Crystal & Symmetry & System & Theory & Remark & Result & lab value \\
\hline
InGa5Al2As8 & Pm, #6 & - & PET-OMat-S (machine-learned potential) & - & average volume per atom 24.4 Å³/atom & - \\
HgZn2S2Se & Imm2, #44 & (100) slab, 3.9 Å film & PBEsol & - & ionization energy 5.81 eV & - \\
RuCoAl2 & Fm-3m, #225 & (110) slab, 8.2 Å film & PBEsol & - & work function φ 4.83 eV & - \\
ordered Ga0.5Al0.5As & P1, #1 & neutral gallium vacancy (site 1 of 2), 32-atom cell, from the pure elements & SevenNet-0 (machine-learned potential) & - & energy of formation 2.11 eV & - \\
ordered In0.5Al0.5Bi & Amm2, #38 & - & r²SCAN & - & D(E) averaged from about 0.2 eV below to about 0.2 eV above EF 0.362 states/eV per atom; mean carrier speed at the Fermi energy 9.039 10⁵ m/s & - \\
Ge2SeTe & Cm & (010) surface, 6.1 Å film & HSE06 & - & theoretical band gap 1.19 eV & - \\
C49 TiSi2 & Cmcm & (001) surface, 3.6 Å film & LDA & - & D(E) averaged from about 0.2 eV below to about 0.2 eV above EF 0.756 states/eV per atom & - \\
Mo2SSe3 & P3m1 & Nb substituting for Mo (next to 6 Se), 1 in 8 & PBE+D3(BJ) & doubtful & total magnetic moment per cell 0.453 μ_B; maximum site-projected spin moment 0.081 μ_B & - \\
Ru7Ir3 & P3m1, #156 & - & MACE-MPA-0 (machine-learned potential) & - & K0 379 GPa & - \\
BaS2 (barium disulfide) & C2/c, #15 & neutral oxygen interstitial, 24-atom cell & RPBE & - & theoretical widest gap in the density of states around EF 1.536 eV; theoretical energy of the lowest unoccupied state relative to the highest occupied state 1.536 eV & BaS2 (C2/c): optical gap = 2.7 eV (give or take 0.1, taken as an indirect gap, at room temperature, from a Tauc plot of transmittance, on a polycrystalline film) \\
ordered In0.5Al0.5P & Pmn2_1, #31 & (100) slab, 6.0 Å film & HSE06 & - & theoretical direct band gap 2.175 eV & In0.5Al0.5P (alloy, F-43m): smallest direct gap = 2.61 eV (film, 6e+17 carriers per cm³, p-type cladding layer in laser structure, photoreflectance) \\
Mg2Hg6SeSTe6 & R3m, #160 & - & PBE & doubtful: the gap is so narrow that the bands may be crossed or inverted & theoretical band gap 0.12 eV & - \\
Na2CuO2 & Immm, #71 & (010) slab, 4.5 Å film & r²SCAN & doubtful: it includes the strain energy of another functional's geometry & specific surface energy 0.68 J/m^2 & - \\
MgTiO3 (magnesium titanium trioxide) & - & neutral titanium-on-magnesium antisite defect in a sheet, 30-atom cell & HSE06 & doubtful & ionization energy 2.12 eV & - \\
EuGe2-type calcium disilicide & - & (11-20) slab, 7.8 Å film & PBEsol & - & D(E) averaged from about 0.2 eV below to about 0.2 eV above EF 0.339 states/eV per atom & - \\
ScInAlN3 & P3m1 & - & PET-MAD-S 1.6 (machine-learned potential) & - & C44 123.1 GPa; isotropic Poisson ratio (VRH) 0.244; vL (polycrystal) 8.178 km s⁻¹; transverse sound velocity vt of the polycrystalline aggregate 4.759 km s⁻¹; Debye temperature (elastic) 713.5 K & - \\
bcc Fe & Im-3m & - & CHGNet 0.3.0 (machine-learned potential) & - & average volume per atom 11.5 Å³/atom & volume = 11.84 Å³/atom (diffraction) \\
B20 cobalt monosilicide & P2_13, #198 & (001) slab, 6.6 Å film & PBEsol & - & mean nearest-neighbor separation 2.289 angstrom; film thickness measured between the outermost atomic centers 5.095 angstrom; minimum distance between any two atoms 2.268 angstrom & - \\
Au2Cu & P-3m1, #164 & (0001) slab, 13.2 Å film & PBEsol & - & mean nearest-neighbor separation 2.645 angstrom; film thickness measured between the outermost atomic centers 10.80 angstrom; minimum distance between any two atoms 2.645 angstrom & - \\
K4MnZnTe4 & I222 & - & PBE & - & effective mass of electrons 1.45 m_0 & - \\
HfPtSi & F-43m, #216 & (110) slab, 6.5 Å film & PBE & - & work function φ 4.13 eV & - \\
Li2GaAlTe4 & I-4, #82 & neutral lithium-on-gallium antisite defect, 32-atom cell, from the pure elements & AM05 & doubtful: it includes the strain energy of another functional's geometry & energy of formation 1.39 eV & - \\
KLiSe & P4/nmm, #129 & cadmium atom occupying a lithium lattice site, 1 in 16 & PBEsol & - & unit-cell parameter a 4.473 angstrom; lattice constant c 7.275 angstrom; avg. dopant–NN distance (4 neighbors) 2.806 angstrom; volumetric strain based on volume per atom 2.139 % & - \\
L10 FePd & P4/mmm & (110) surface, 15.3 Å film & PBE & - & work function φ 4.50 eV & - \\